DFT results

When HfSn3Se8 (Cmmm) is calculated with MACE-MPA-0 (machine-learned potential), the volume is 26.8 Å³/atom.
We ran PBE on wurtzite AlSb (#186) (+2.4% (11-20) biaxial strain) and found that its volume is 31.3 Å³/atom. Experiment gives unstrained AlSb (F-43m) a volume of 28.86 Å³/atom (diffraction).
We ran PBE on alpha-quartz SiO2 and found that its volume is 13.4 Å³/atom. In experiments on it, the volume is 12.56 Å³/atom (diffraction).
We ran optB86b-vdW on PdNiGe2 (Pmn21) (-1.6% biaxial strain in the (010) plane) and found that its volume is 14.9 Å³/atom.